Simulation summary

Formula	Space group	System	Theory	Result	expt.
Mo4GaS8	F-43m	(001) surface, 4.8 Å film	PBEsol	surface energy 0.57 J/m²	-
WSiC2	P63mc	Al substituting for Si, 1 in 8	PBE	density of states within about 0.4 eV of the Fermi level 0.365 states/eV per atom	-
BN	P-6m2, No. 187	-	LDA	volume 8.7 Å³ per atom	BN (F-43m): volume 5.91 Å³/atom (diffraction)
NiRuSi$_4$	P4/mmm, No. 123	-	r2SCAN	density of states within about 0.4 eV of the Fermi level 0.331 states/eV per atom	-
MgZn4S5	R3m	-	r2SCAN	formation energy -1.11 eV per atom	-
Al$_3$Ni$_2$	R-3m, No. 166	-	PBEsol	lattice constant a 2.744 Å; lattice constant c 30.71 Å	-
CeHfO$_4$	P4/mmm, No. 123	-	PW91	calculated band gap 1.91 eV	-
Hg2Zn3S5	-	(11-20) film, about 8 Å thick (on the ordered crystal's own axes), with Se for the outermost S	PBEsol	electron affinity 4.30 eV	-